Calculated properties

DFT (PBEsol) predicts that FePt2Mn (Pmmm) (-3% uniaxial strain along [010]) has a volume of 13.5 Å3/atom.
MACE-MPA-0 (machine-learned potential) gives Li4Hg2SiGeO8 (Pm) a volume of 12.2 Å3/atom.
PBE+U gives TlCdVF$_7$ (Cmcm) a volume of 15.5 Å3/atom.
SevenNet-l3i5 (machine-learned potential) gives NaAg$_2$BiS$_4$ (I$\bar{4}$2m) a volume of 26.7 Å3/atom.
EAM (force field) gives Cu$_3$NiAl$_4$ (R3) a volume of 14.6 Å3/atom.
PET-MAD-S 1.6 (machine-learned potential) predicts that TaReMo$_2$P$_4$ (Pmm2) (+2% biaxial strain in the (001) plane) has a volume of 15.0 Å3/atom.
DFT-LDA predicts that ZrTiSe$_4$ (P2/m) has a volume of 21.9 Å3/atom. Experiment gives it a volume of 23.13 Å³/atom (diffraction).
optB88-vdW gives RhSBr (Pmmn) a volume of 22.5 Å3/atom.
EAM (force field) predicts that CoCu (C2/m) has a volume of 11.4 Å3/atom.
PET-OMat-S (machine-learned potential) predicts that Sc2Ru3Ni3C2 (P-4m2) has a volume of 12.6 Å3/atom.
DFT (PBE) predicts that Ga$_3$AlAs$_4$ (Amm2) (at 4 GPa) has a volume of 22.6 Å3/atom.
DFT (PBE) predicts that Ruddlesden–Popper Ba$_3$Zr$_2$O$_7$ has a volume of 16.3 Å3/atom.
PW91 gives Ga4PAsSb2 (Cm) a volume of 25.9 Å3/atom.
r²SCAN+rVV10 predicts that CPb3 (Pm) (-3.6% uniaxial strain along [100]) has a volume of 28.2 Å3/atom.
DFT (PBE) predicts that WMo (Cmmm) (-0.75% biaxial strain in the (010) plane) has a volume of 15.8 Å3/atom.
DFT-LDA gives Al$_5$BN$_3$P$_3$ (Cm) (at 3 GPa) a volume of 13.2 Å3/atom.
DFT (PBEsol) predicts that rock-salt LaN (Fm-3m) has a volume of 18.1 Å3/atom. When LaN (Fm-3m) is measured, the volume is 18.50 Å³/atom (diffraction).
SevenNet-0 (machine-learned potential) predicts that NbMnC (Pnc2) has a volume of 11.8 Å3/atom.
EAM (force field) predicts that A15 Ta3Au (Pm-3n) (+1.5% biaxial strain in the (001) plane) has a volume of 19.3 Å3/atom. In experiments on unstrained Ta3Au (Pm-3n), the volume is 17.78 Å³/atom (diffraction).
CHGNet 0.3.0 (machine-learned potential) predicts that HfTaTi2O8 (Pmmm) (-1% biaxial strain in the (001) plane) has a volume of 11.5 Å3/atom.
rigid-ion Morse (force field) predicts that Zn$_2$SnGeO$_6$ (R3) (+1.5% biaxial strain in the (10-10) plane) has a volume of 10.4 Å3/atom.
MACE-MPA-0 (machine-learned potential) predicts that MnFePd$_3$Ni$_3$ (P4mm) (-1.5% biaxial strain in the (001) plane) has a volume of 13.1 Å3/atom.
RPBE predicts that HfNi2Si2 (I4/mmm) (-2% uniaxial strain along [001]) has a volume of 13.9 Å3/atom.
rigid-ion Morse (force field) gives CoFe$_2$O$_4$ (Fd$\bar{3}$m) (-1% biaxial strain in the (001) plane) a volume of 10.2 Å3/atom.
DFT-LDA predicts that dhcp Al (P6$_3$/mmc) has a volume of 16.0 Å3/atom. Experiment gives Al (Fm-3m) a volume of 16.60 Å³/atom (diffraction).
DFT (PBEsol) predicts that SrHf$_3$O$_6$ (R32) has a volume of 12.7 Å3/atom.
DFT (PBEsol) gives Li$_2$MgZrO$_4$ (I$\bar{4}$m2) a volume of 9.9 Å3/atom.
Tersoff (force field) predicts that Si$_3$Ge$_5$ (Pm) has a volume of 21.6 Å3/atom.
PET-OMat-S (machine-learned potential) predicts that Co2AgPd (P2/m) (-0.5% uniaxial strain along [001]) has a volume of 13.9 Å3/atom.
DFT (PBEsol) gives Pb$_4$SnSe$_5$ (I4/mmm) a volume of 28.0 Å3/atom.
PET-OMat-S (machine-learned potential) predicts that GaC$_2$N (Pmm2) has a volume of 8.6 Å3/atom.
PET-OMat-S (machine-learned potential) gives ScLuO$_3$ (P3m1) a volume of 12.0 Å3/atom.